According to GGA-PBEsol, a neutral N interstitial in V2H (I41/amd) (24-atom cell, H-rich) (remark: doubtful) has an E$_f$ of -3.1 eV.
According to r²SCAN, an orthorhombic CoPtSi$_2$(100) slab (Pmn2$_1$) (5.1 Å thin film) has a N(E) within ~0.2 eV of E$_F$ of 0.458 states/eV per atom.
According to SevenNet-l3i5 (machine-learned potential), rhombohedral ordered MgIn$_{0.5}$Ga$_{1.5}$O$_4$ (R$\bar{3}$m) has an E$_{form}$ of -2.0 eV per atom.
At the r²SCAN level, a sheet of W2MoS3Se3 (remark: doubtful) shows an ionisation energy of 5.5 eV.
According to r²SCAN, SnGe5Se6 (Pm) has a calculated widest band gap in the vicinity of the Fermi level of 0.332 eV and a calculated HOMO-LUMO gap of 0.332 eV.
At the GGA-PBEsol level, the (10-11) surface of AlB2-type NbB2 (P6/mmm) (8.3 Å film) shows a surface energy σ of 2.2 J/m2.
According to HSE, a (10-10) film of ZnTe (about 11 Å thick, with Se for the outermost Te) has an electron affinity (EA) of 3.4 eV.
According to HSE, chalcopyrite CdSnAs2 (I-42d) (remark: doubtful: the step to a band edge, which was taken from another method's bands, may not hold here) has a calculated bandgap of 0.0 eV. As measured, it has a band gap of 0.26 eV.